compound; symmetry; case; method; result; measured
cadmium tin oxide (CdSnO3); R32; ε_biax = +3% in the (11-20) plane; PBE0@PBE; calculated smallest direct gap 2.380 eV; unstrained CdSnO3 (Pnma): band gap 3.0 eV (powder)
Ta3NbRu4; Pmmm; at 3 GPa; DFT-r2SCAN; "lattice constant a 3.043 Å; lattice constant b 6.086 Å; lattice constant c 6.775 Å; density 13.76 g/cm³; mean distance to the nearest neighbour 2.703 Å; shortest distance from Nb to its first shell of neighbours 2.813 Å"; -
indium thallium selenide (InTlSe2); I4/mcm; -; LDA (VWN); calculated band gap 0.0 eV; band gap 1.1 eV
TiTaCo6; P4/mmm; +3.38% shear strain between [110] and [001]; EAM (force field); "energy relative to the unstrained cell 4.414 meV/atom; shear stress 3.351 GPa"; -
hexagonal Ni2In; P6_3/mmc; P = 12 GPa; DFT-PBE; "lattice constant a 4.220 Å; lattice constant c 5.112 Å; density 9.780 g/cm³; mean distance to the nearest neighbour 2.476 Å; shortest distance from In to its first shell of neighbours 2.437 Å; longest distance from In to its first shell of neighbours 2.751 Å"; Ni2In (Ni2In type, P63/mmc) at ambient pressure: a = 4.179, c = 5.131 Å (β form)
hafnium tin sulfide (HfSn4S10); P-3m1; -; PBE+D3(BJ); formation energy -0.8 eV per atom; -
tungsten selenide (WSe3); P4/nmm; -; DFT-PBEsol; volume 33 Å³ per atom; -
h-BN; P6_3/mmc; +2.4% [1-100] uniaxial strain; rev-vdW-DF2; "energy relative to the unstrained cell 12.86 meV/atom; uniaxial stress, positive in tension 19.26 GPa"; -